Simulation summary

HfSnPtSe6 (space group Cm) by DD-RSH-CAM → calculated bandgap 1.32 eV
CdI2-type SnSe2 by HSE06+D3 → calculated bandgap 1.45 eV; vs measured: band gap = 1.02 eV
CaAl2S4 (space group I422), on the lattice of SrAl2S4 by DD-RSH-CAM → calculated bandgap 5.15 eV; vs measured: unstrained CaAl2S4 (Fddd): band gap = 4.83 eV (single crystal, 13 K, optical absorption)
NbMoN (space group P4/nmm) by rVV10 → calculated bandgap 0.00 eV
Tl2AgRhH6 (space group P-3m1) by OFR2 → calculated bandgap 1.81 eV
GaAl2P2As (space group P3m1), +2% uniaxial strain along [11-20] by DFT-HSE06 → calculated bandgap 1.97 eV
ordered Sr0.8Ba0.2S (space group I4/mmm) by GW (G0W0@PBEsol) → calculated bandgap 3.73 eV
Cs2LiInF6 (space group P-3m1) by DFT-r2SCAN → calculated bandgap 6.54 eV